formula; symmetry; expt.; functional; V/N [Å^3/atom]
RbTmZnTe3 (rubidium thulium zinc telluride); Cmcm; -; r2SCAN+rVV10; 33.1
La-Y compound La5Y3; Pmmm; -; r2SCAN meta-GGA; 36.3
CaMg2Cu2Ge2; R-3m; -; r2SCAN meta-GGA; 18.5
Y-Ni-Rh-Zn compound Y2Ni2Rh5Zn; P4/mbm; -; r2SCAN meta-GGA; 15.6
ZrTe6Cl6; Pbcm; volume = 30.28 Å³/atom (diffraction); r2SCAN+rVV10; 30.4
RbEuW2O8; C2/c; -; r2SCAN meta-GGA; 13.7
SrZnGe2 (strontium zinc germanide); Cmcm; -; r2SCAN meta-GGA; 22.1
Na5Co2O5 (sodium cobalt oxide); C2/c; -; r2SCAN+U; 13.6
Cs2ZnZrS4 (cesium zinc zirconium sulfide); Fddd; -; r2SCAN+rVV10; 32.1
NaCu3F8 (sodium copper fluoride); P-1; -; r2SCAN meta-GGA; 11.6
CrVSe4 (chromium vanadium selenide); P2/m; -; r2SCAN+rVV10; 20.5
Ti-Sn compound Ti2Sn; Cmcm; Ti2Sn (P63/mmc): volume = 17.81 Å³/atom (diffraction); r2SCAN meta-GGA; 18.6
Na2Cu2Te3; C2/m; -; r2SCAN+rVV10; 24.9
Y4RuSe3 (yttrium ruthenium selenide); Cmmm; -; r2SCAN meta-GGA; 24.4
CsF4; P21/c; -; r2SCAN meta-GGA; 20.4
YCuS2 (yttrium copper sulfide); P-421m; YCuS2 (Pnma): volume = 21.06 Å³/atom (diffraction); r2SCAN meta-GGA; 20.5
V-Mo-Ru compound V6MoRu5; Cmmm; -; r2SCAN meta-GGA; 13.5
Ca-Pd-Au compound Ca4PdAu; C2/c; -; r2SCAN meta-GGA; 29.4
Co2PtNb4Se12 (cobalt platinum niobium selenide); C2/m; -; r2SCAN+rVV10; 21.3
Ba3PaV2O9 (barium protactinium vanadium oxide); Cm; -; r2SCAN+U; 14.0
Sr2Pt4ZnSi3 (strontium platinum zinc silicide); P-4m2; -; r2SCAN meta-GGA; 18.6
Y3In2Te6 (yttrium indium telluride); C2/m; -; r2SCAN+rVV10; 33.9
CaMg4Ge3; P4/mmm; -; r2SCAN meta-GGA; 21.9
Cs3Bi2NpS6 (cesium bismuth neptunium sulfide); C2/m; -; r2SCAN+rVV10; 30.3